TPSS gives YbRu3B2 in P6/mmm a cell volume per atom of 13 Å^3/atom. In experiments on it, the volume is 12.89 Å³/atom (diffraction). PET-OMAD-S+D3(BJ) (machine-learned potential) gives TiSeS4 in P2/m (biaxially strained by -2.4% in the (100) plane) a cell volume per atom of 18 Å^3/atom. r2SCAN predicts that RuAsSe in P21 has a cell volume per atom of 18 Å^3/atom. HSE06 gives PdFe8Pt3 in P2/m a cell volume per atom of 14 Å^3/atom.